Simulation summary

N2 Nb1 Ta1 [P3m1]
functional: DFT-LDA
volume: 12.6 Å³ per atom

w-boron nitride [P63mc]
functional: DFT-LDA
volume: 5.8 Å³ per atom
experiment: BN (F-43m): volume 5.91 Å³/atom (diffraction)

copper diselenide [Pnnm]
functional: DFT (PBEsol)
volume: 18.9 Å³ per atom
experiment: volume 19.43 Å³/atom (diffraction)

Br1 Ca2 Cl1 H2 [P4mm], biaxial ε∥ = -1%, (001) plane
functional: PET-MAD-S 1.6+D3(BJ) (machine-learned potential)
volume: 17.8 Å³ per atom

Ni3Cd4 [C2/m]
functional: DFT (PBE)
volume: 17.8 Å³ per atom

gallium mononitride
functional: DFT-LDA
volume: 11.5 Å³ per atom
experiment: volume 11.52 Å³/atom (diffraction)

TaWO4 [Pmn21]
functional: DFT (PBEsol)
volume: 11.3 Å³ per atom

Mg2 S6 Sc1 Ta1 [Fm-3m]
functional: PET-OMat-S (machine-learned potential)
volume: 22.9 Å³ per atom

Sc6InN7 [Immm], -4.5% uniaxial strain along [010]
functional: DFT (PBE)
volume: 11.5 Å³ per atom

Nb1 P2 Ta1 [C2]
functional: PET-OMat-S+D3(BJ) (machine-learned potential)
volume: 15.5 Å³ per atom

Ga1 H1 Sn1 Sr1 [P3m1]
functional: DFT (PBEsol)
volume: 21.4 Å³ per atom
experiment: volume 22.59 Å³/atom (diffraction)

dicobalt silicide [P63/mmc], under an applied pressure of 16 GPa
functional: GFN1-xTB (tight binding)
volume: 10.3 Å³ per atom
experiment: Co2Si (Pnma) at ambient pressure: volume 10.89 Å³/atom (diffraction)

Ag2 Cl6 Cu1 La1 [Fm-3m], under an applied pressure of 2 GPa
functional: PBE+D3
volume: 25.9 Å³ per atom

C15 ZrV2, biaxial ε∥ = +1%, (110) plane
functional: DFT (PBEsol)
volume: 16.0 Å³ per atom
experiment: unstrained ZrV2 (Fd-3m): volume 17.09 Å³/atom (diffraction)

Mg3GaAlO6 [R3m], +0.5% uniaxial strain along [0001]
functional: MACE-MPA-0 (machine-learned potential)
volume: 11.3 Å³ per atom

Al1 B1 N2 [P3m1]
functional: WC
volume: 8.2 Å³ per atom

Ca1 O6 Pb1 Ti2 [P4mm], +1.5% strain applied along the [110] axis
functional: MACE-MPA-0 (machine-learned potential)
volume: 13.7 Å³ per atom

Cd2 S1 Se1 [C2/m], biaxial ε∥ = +1.5%, (100) plane
functional: DFT (PBE)
volume: 22.7 Å³ per atom

cadmium(II) telluride, +0.5% strain applied along the [111] axis
functional: WC
volume: 34.5 Å³ per atom
experiment: unstrained CdTe (F-43m): volume 34.01 Å³/atom (diffraction)

NaFeMnO4 [Imma], +1.5% uniaxial strain along [001]
functional: LAK
remark: doubtful: the cell may not be fully relaxed
volume: 11.3 Å³ per atom

As3 I3 Sc1 V1 [Pm]
functional: PBE+D3(BJ)
volume: 27.7 Å³ per atom

C3 Pb5 [Pmm2]
functional: DFT (PBEsol)
volume: 22.5 Å³ per atom

Ni3Pb2S2 [R-3m], +1% biaxial strain in the (0001) plane
functional: vdW-DF2
volume: 20.7 Å³ per atom
experiment: unstrained Ni3Pb2S2 (R-3m): volume 17.51 Å³/atom (diffraction)

Mo2 Ta1 W1 [P2/m], biaxial ε∥ = +1%, (001) plane
functional: DFT (PBE)
volume: 16.6 Å³ per atom

Be1 Hg1 S2 [R3m]
functional: MACE-MPA-0 (machine-learned potential)
volume: 20.2 Å³ per atom

rock-salt GeS [Fm-3m]
functional: DFT (PBEsol)
volume: 18.9 Å³ per atom
experiment: GeS (Pnma): volume 20.54 Å³/atom (diffraction)

Al4 Ru3 [Cm]
functional: DFT (PBE)
volume: 15.0 Å³ per atom

ilmenite-type MnNiO3 [R-3], +3% strain applied along the [1-100] axis
functional: DFT (PBE)
remark: not the ground state
volume: 9.8 Å³ per atom

Mo3NbS8 [P-6m2]
functional: PBE+D3(BJ)
volume: 17.6 Å³ per atom

C1 N1 Ti1 W1 [R3m]
functional: PET-OMat-S (machine-learned potential)
volume: 10.2 Å³ per atom

Al1 Ga1 N2 [P3m1], biaxial ε∥ = +2.4%, (0001) plane
functional: MACE-MPA-0+D3(BJ) (machine-learned potential)
volume: 11.3 Å³ per atom

In2GaAlN4 [I-4]
functional: SevenNet-0+D3(BJ) (machine-learned potential)
volume: 13.2 Å³ per atom